When HgPdZrMg in F-43m, cubic is calculated with PBEsol, the volume is 19 Å³ per atom. We ran PET-OMat-S (machine-learned potential) on Cd₄PdPt in P4/mmm, tetragonal and found that its volume is 22 Å³ per atom. We ran rVV10 on Ti₂SiSbTe₂ in P-4m2, tetragonal and found that its volume is 21 Å³ per atom. We ran BEEF-vdW on Zn₄CdSe₃Te₂ in Cm, monoclinic and found that its volume is 28 Å³ per atom. We ran PBEsol on Zr5Zn2Al in I4/mmm and found that its volume is 19 Å³ per atom. We ran BEEF-vdW on In₅N₂P₂Sb in R3m, rhombohedral (under 1 GPa pressure) and found that its volume is 24 Å³ per atom. We ran r2SCAN on Cr₃NbC₄ in Fmm2, orthorhombic and found that its volume is 9 Å³ per atom. We ran PBEsol on Zr₅Ge₃ in P6₃/mcm, hexagonal and found that its volume is 19 Å³ per atom. When CH₄N₂Se in P2₁2₁2, orthorhombic is calculated with r2SCAN+D3(BJ), the volume is 11 Å³ per atom. We ran MEAM (force field) on Fe2Mn in C2/m (-1.5% uniaxial strain along [010]) and found that its volume is 12 Å³ per atom. We ran PBEsol on NaBrF₂ in R-3m, rhombohedral and found that its volume is 18 Å³ per atom. When Cr₂Ti₂CN₃ in Cmm2, orthorhombic (+1.5% strain applied along the [001] axis) is calculated with MACE-MPA-0 (machine-learned potential), the volume is 9 Å³ per atom. We ran r2SCAN on SrMg in Pm-3m, cubic and found that its volume is 37 Å³ per atom. We ran r2SCAN+rVV10 on PdSe in Fm-3m, cubic and found that its volume is 18 Å³ per atom. Experimentally, PdSe (P42/mbc) has a volume of 19.50 Å³/atom (153 K, diffraction). When NiTi₇ in Im-3m, cubic is calculated with WC, the volume is 16 Å³ per atom. When C₆H₈N₂O₂ in P2₁/c, monoclinic is calculated with r2SCAN+D3(BJ), the volume is 8 Å³ per atom. As measured, it has a volume of 9.31 Å³/atom (293 K, diffraction).